Simulation summary

CoAg₂Cu (Pmm2), under 12 GPa pressure by r²SCAN -> calculated VBM–CBM gap 0.00 eV
Mo₂NiAl (Fm-3m), under 6 GPa pressure by SevenNet-l3i5 (machine-learned potential) -> lowest optical phonon frequency at Γ (imaginary shown as negative) 64.36 cm⁻¹
ordered SnS₀.₅Se₀.₅ (Pmm2), -1% (001) biaxial strain by GGA-PBE -> longest Sn bond length in the first coordination shell 3.245 angstrom, out-of-plane strain ε_⊥ for the (001) orientation 0.879 %
Sb2S3, sheet by HSE -> calculated min. direct gap 1.364 eV
metallic silver (Ag) (Im-3m) by GGA-PBE -> density 9.928 g/cc, average nearest-neighbor distance 2.862 angstrom, lattice constant a 3.304 angstrom, mean Ag-site bond distance (CN = 8) 2.862 angstrom; vs observed: Ag (Fm-3m): density 10520 kg/m³ (293 K, 99.9% purity)
PbSrGe₂O₆ (P4/mmm) by r²SCAN -> polycrystalline shear modulus in the Voigt-Reuss-Hill approximation 128.2 GPa, E_VRH 314.8 GPa, c11 316.3 GPa, c12 131.1 GPa, c13 131.7 GPa
cubic LaAlO3 (Pm-3m), -3% uniaxial strain along [111] by GGA-PBEsol -> lattice constant a 3.759 angstrom, density 6.691 g/cc, average nearest-neighbor distance 2.029 angstrom, minimum first-shell distance around Al 1.880 angstrom, longest Al bond length in the first coordination shell 1.880 angstrom, strain averaged over the two transverse directions 0.639 %; vs observed: unstrained LaAlO3 (cubic perovskite, Pm-3m): a = 3.791 Å; unstrained LaAlO3 (perovskite, R-3c): density 6.532 g/cm³ (from unit-cell volume)
Ni2In-type MnNiGe by GGA-PBEsol -> net magnetization 0.97 μB per atom
ScGaAl₂N₄ (P-42m), +1.6% (001) biaxial strain by PET-MAD-S 1.6 (machine-learned potential) -> cell volume per atom 11.8 A^3/atom
Cd₄Zn₂S₅Te (P3m1) by r2SCAN+D3(BJ) -> electron effective mass m* 0.15 m_0
gold (Au) (Im-3m) by r²SCAN -> cell volume per atom 17.6 A^3/atom; vs observed: Au (Fm-3m): volume 16.96 Å³/atom (diffraction)
Mn₂Ni₄CdGa (R-3m) by GGA-PBEsol -> DOS within ~0.2 eV of E_F 0.735 states/eV per atom, spin polarisation near the Fermi level -36.98 %, largest local magnetic moment (spin contribution) 3.374 Bohr magnetons